Calculations on CdPbSnSe3 (space group P3m1) with DFT (r2SCAN) yield a volume of 27 Å^3/atom.
When HfO2 (P21/c) at ambient pressure is measured, the volume is 11.53 Å³/atom (diffraction). Calculations on monoclinic HfO2 (space group P21/c) (at 6 GPa) with hybrid DFT (HSE06) yield a volume of 11 Å^3/atom.
Calculations on Li2CaOS (space group P4/mmm) with hybrid DFT (HSE06) yield a volume of 14 Å^3/atom.
Experimentally, KN3 (I4/mcm) has a volume of 16.62 Å³/atom (diffraction). With PET-MAD-S 1.6 (machine-learned potential), we obtain for tetragonal KN3 a volume of 16 Å^3/atom.
In experiments on unstrained CuAlS2 (I-42d), the volume is 18.38 Å³/atom (diffraction). With DFT (PBEsol), we obtain for chalcopyrite CuAlS2 (+1.5% biaxial strain in the (110) plane) a volume of 18 Å^3/atom.
With DFT (r2SCAN), we obtain for HfNb2O7 (space group Pa-3) a volume of 19 Å^3/atom.
Calculations on Cu2Rh3Al5 (space group P4/mmm) with MACE-MPA-0 (machine-learned potential) yield a volume of 13 Å^3/atom.
Measurements on unstrained GaN (P63mc) find a volume of 11.52 Å³/atom (diffraction). With DFT (LDA), we obtain for zincblende GaN (space group F-43m) (+2.4% biaxial strain in the (110) plane) a volume of 12 Å^3/atom.
With PET-OMat-S (machine-learned potential), we obtain for CdIrZn2 (space group I-4m2) a volume of 16 Å^3/atom.
With DFT (r2SCAN), we obtain for TaTiN2 (space group P-62m) a volume of 10 Å^3/atom.
Calculations on FeGa2Si (space group P6_3/mmc) with hybrid DFT (HSE06) yield a volume of 13 Å^3/atom.
With hybrid DFT (HSE06), we obtain for AlSn3Cu2 (space group Fmm2) (-3.6% uniaxial strain along [010]) a volume of 19 Å^3/atom.